Calculated properties

- Ni3HfO5 in No. 14: r2SCAN+U maximum local moment m_max 1.67 Bohr magnetons, net magnetization 0.00 T, energy by which FM order is favored over the best competing order -90 meV per magnetic atom
- Cs2TlMnCl6 in No. 225: r2SCAN+rVV10 (remark: the magnetic order is undecided) maximum local moment m_max 3.96 Bohr magnetons, net magnetization 0.00 T, spin polarization ratio at the Fermi energy (absolute value) 0.00 %, energy by which FM order is favored over the best competing order -2 meV per magnetic atom
- Co11Ni2Pd3 in No. 221: DFT (r2SCAN) maximum local moment m_max 2.13 Bohr magnetons, net magnetization 1.48 T, spin polarization ratio at the Fermi energy (absolute value) 66 %
- CaCuZnMnSe4 in No. 8: DFT (r2SCAN) maximum local moment m_max 4.37 Bohr magnetons, net magnetization 0.00 T, spin polarization ratio at the Fermi energy (absolute value) 0.00 %, energy by which FM order is favored over the best competing order -113 meV per magnetic atom
- cobalt(II) pyroarsenate in No. 1: r2SCAN+U maximum local moment m_max 2.60 Bohr magnetons, net magnetization 0.00 T, energy by which FM order is favored over the best competing order -7.7 meV per magnetic atom
- Mg3MnRu3Sb3O20 in No. 35: DFT (r2SCAN) maximum local moment m_max 2.33 Bohr magnetons, net magnetization 0.07 T
- gallium iron oxide in No. 8: r2SCAN+U maximum local moment m_max 3.97 Bohr magnetons, net magnetization 0.00 T, energy by which FM order is favored over the best competing order -152 meV per magnetic atom [observed: FeGaO3 (Pc2_1n, Pna21): ordered moment 4.5 μB (for Fe, Fe2 site); FeGaO3 (orthorhombic Pc2_1n, Pna21): saturation moment per atom 0.09 μB (ceramic, 5 K, vibrating sample magnetometry)]
- Zr6Co2C5N in Pmmm: DFT (PBEsol) maximum local moment m_max 0.96 Bohr magnetons, net magnetization 0.00 T, spin polarization ratio at the Fermi energy (absolute value) 0.00 %, energy by which FM order is favored over the best competing order -19 meV per magnetic atom
- LaTh3Fe8Ge8 in No. 123: DFT (r2SCAN) maximum local moment m_max 2.85 Bohr magnetons, net magnetization 0.00 T, spin polarization ratio at the Fermi energy (absolute value) 0.00 %, energy by which FM order is favored over the best competing order -5 meV per magnetic atom
- hexagonal Cr5Si3 in No. 193: r2SCAN+rVV10 maximum local moment m_max 2.76 Bohr magnetons, net magnetization 0.31 T, spin polarization ratio at the Fermi energy (absolute value) 47 %, energy by which FM order is favored over the best competing order -133.7 meV per magnetic atom
- Ca2LaMn2FeO9 in No. 165: r2SCAN+U maximum local moment m_max 3.89 Bohr magnetons, net magnetization 0.00 T, energy by which FM order is favored over the best competing order -8 meV per magnetic atom
- SrRuO4 in No. 57: DFT (r2SCAN) maximum local moment m_max 0.84 Bohr magnetons, net magnetization 0.00 T, spin polarization ratio at the Fermi energy (absolute value) 0.00 %, energy by which FM order is favored over the best competing order -31 meV per magnetic atom
- YZr2Te3 in No. 8: r2SCAN+rVV10 (remark: the magnetic order is undecided) maximum local moment m_max 0.20 Bohr magnetons, net magnetization 0.06 T, spin polarization ratio at the Fermi energy (absolute value) 41 %, energy by which FM order is favored over the best competing order 1 meV per magnetic atom
- SrNbWO6 in No. 31: DFT (r2SCAN) (remark: the magnetic order is undecided) maximum local moment m_max 0.14 Bohr magnetons, net magnetization 0.03 T, spin polarization ratio at the Fermi energy (absolute value) 16 %
- A15 V3Al: r2SCAN+rVV10 maximum local moment m_max 1.04 Bohr magnetons, net magnetization 0.00 T, spin polarization ratio at the Fermi energy (absolute value) 0.00 %, energy by which FM order is favored over the best competing order -8.3 meV per magnetic atom
- BaCoPtO4 in No. 1: r2SCAN+U maximum local moment m_max 2.37 Bohr magnetons, net magnetization 0.00 T, energy by which FM order is favored over the best competing order -48 meV per magnetic atom
- SrMnWO6 in Pna21: r2SCAN+U maximum local moment m_max 2.54 Bohr magnetons, net magnetization 0.00 T, energy by which FM order is favored over the best competing order -13 meV per magnetic atom
- Cs2Os2O3(PO4)2 in No. 155: hybrid DFT (HSE06) maximum local moment m_max 1.06 Bohr magnetons, net magnetization 0.00 T
- NbNi3Se5 in No. 147: r2SCAN+rVV10 maximum local moment m_max 1.14 Bohr magnetons, net magnetization 0.02 T, spin polarization ratio at the Fermi energy (absolute value) 25 %
- NbVFeAl5 in No. 107: DFT (r2SCAN) (remark: the magnetic order is undecided) maximum local moment m_max 2.54 Bohr magnetons, net magnetization 0.30 T, spin polarization ratio at the Fermi energy (absolute value) 25 %, energy by which FM order is favored over the best competing order 1 meV per magnetic atom
- CrSnS2 in No. 166: DFT (r2SCAN) maximum local moment m_max 2.66 Bohr magnetons, net magnetization 0.00 T, spin polarization ratio at the Fermi energy (absolute value) 0.00 %, energy by which FM order is favored over the best competing order -10 meV per magnetic atom
- Co2CuGe3 in Pmc21: DFT (r2SCAN) maximum local moment m_max 0.97 Bohr magnetons, net magnetization 0.00 T, spin polarization ratio at the Fermi energy (absolute value) 0.00 %
- BaHg3Sc2Ru2O12 in No. 201: r2SCAN+rVV10 maximum local moment m_max 1.45 Bohr magnetons, net magnetization 0.00 T, energy by which FM order is favored over the best competing order -81 meV per magnetic atom
- Cu5FeRh6O13 in No. 156: r2SCAN+U (remark: the magnetic order is undecided) maximum local moment m_max 3.63 Bohr magnetons, net magnetization 0.00 T
- Re2TcO6 in No. 162: DFT (r2SCAN) maximum local moment m_max 1.52 Bohr magnetons, net magnetization 0.00 T, energy by which FM order is favored over the best competing order -54.6 meV per magnetic atom
- LiY2Cr3O6(CO3)2 in No. 2: DFT (r2SCAN) (remark: the magnetic order is undecided) maximum local moment m_max 2.37 Bohr magnetons, net magnetization 0.00 T, energy by which FM order is favored over the best competing order -86 meV per magnetic atom
- In2SbTe5 in No. 1: r2SCAN+rVV10 (remark: the magnetic order is undecided) maximum local moment m_max 0.24 Bohr magnetons, net magnetization 0.01 T, spin polarization ratio at the Fermi energy (absolute value) 5 %, energy by which FM order is favored over the best competing order 0.0 meV per magnetic atom
- SrIr2O5 in No. 2: DFT (r2SCAN) maximum local moment m_max 0.49 Bohr magnetons, net magnetization 0.00 T, energy by which FM order is favored over the best competing order -11 meV per magnetic atom
- Ti6CrFe5N2 in No. 166: DFT (r2SCAN) maximum local moment m_max 2.40 Bohr magnetons, net magnetization 0.43 T, spin polarization ratio at the Fermi energy (absolute value) 21 %
- spinel manganese(II) chromite: DFT (r2SCAN) maximum local moment m_max 3.93 Bohr magnetons, net magnetization 0.31 T, energy by which FM order is favored over the best competing order -46 meV per magnetic atom [observed: saturation moment per atom 0.166 μB (spinel)]
- LaCo2As3 in No. 15: r2SCAN+rVV10 (remark: the magnetic order is undecided) maximum local moment m_max 0.98 Bohr magnetons, net magnetization 0.13 T, spin polarization ratio at the Fermi energy (absolute value) 5 %, energy by which FM order is favored over the best competing order 1 meV per magnetic atom
- FeIr4Al2B in Amm2: DFT (r2SCAN) (remark: the magnetic order is undecided) maximum local moment m_max 3.41 Bohr magnetons, net magnetization 0.48 T, spin polarization ratio at the Fermi energy (absolute value) 2 %, energy by which FM order is favored over the best competing order 1 meV per magnetic atom